DFT results

crystal & symmetry & functional & ΔH_f [eV per atom] & experimental value \\
\hline
VO(OH) & Pc & r2SCAN+U & -2.00 & - \\
lithium niobium nitride (LiNbN2) & P3 & r²SCAN & -1.08 & - \\
vanadium molybdenum tin silicide (V3Mo3SnSi) & R3 & PBE & -0.24 & - \\
rubidium manganese fluoride (Rb7Mn8F23) & Amm2 & r2SCAN+U & -3.00 & - \\
mercury chloride (Hg2Cl) & R-3m & r2SCAN+D3 & -0.48 & - \\
RbB6H & Pm-3m & r²SCAN & 0.41 & - \\
LuSF & P4/nmm & r2SCANh & -3.27 & - \\
FeKO4Si & I-4 & r2SCAN+U & -2.42 & - \\
(C4H8S2)(Br2) & C2/m & r2SCAN+D4 & -0.12 & - \\
RbMn4P3 & P4/mmm & r2SCAN+rVV10 & -0.64 & - \\
iron vanadium oxide (FeVO3) & R32 & r2SCAN+U & -2.09 & - \\
thallium yttrium fluoride (TlYF6) & Amm2 & optB86b-vdW & -3.06 & - \\
Ag3PO4 & C2 & r²SCAN & -1.20 & Ag3PO4 (P-43n): formation enthalpy -988.31 kJ/mol \\
lithium cobalt oxide (LiCo3O5) & P-1 & r2SCAN+U & -1.35 & - \\
Cs2SrSnTe4 & I-42m & r2SCAN+rVV10 & -1.14 & - \\
GeHf2N4 & Fd-3m & r²SCAN & -1.18 & - \\
Zr3Pt4Sb4 & I-42m & r²SCAN & -1.02 & - \\
zinc beryllium nitride (ZnBe2N2) & C2/m & r2SCANh & -0.77 & - \\
yttrium rhodium telluride (Y3RhTe4) & I-42d & r2SCAN+rVV10 & -1.46 & - \\
barium hafnium oxide (Ba2HfO4) & I4/mmm & r²SCAN & -3.42 & - \\
hafnium osmium antimonide (Hf5OsSb2) & I4/mcm & PBE & -0.48 & - \\
Li-Rh-Cd-In compound Li2RhCdIn & R3m & r2SCAN+rVV10 & -0.33 & - \\
YGa & Pnma & r²SCAN & -0.76 & YGa (Cmcm): formation enthalpy -140 kJ/mol (powder, high-temperature direct synthesis calorimetry) \\
K3N2O2(N3) & P-1 & r²SCAN & -0.56 & - \\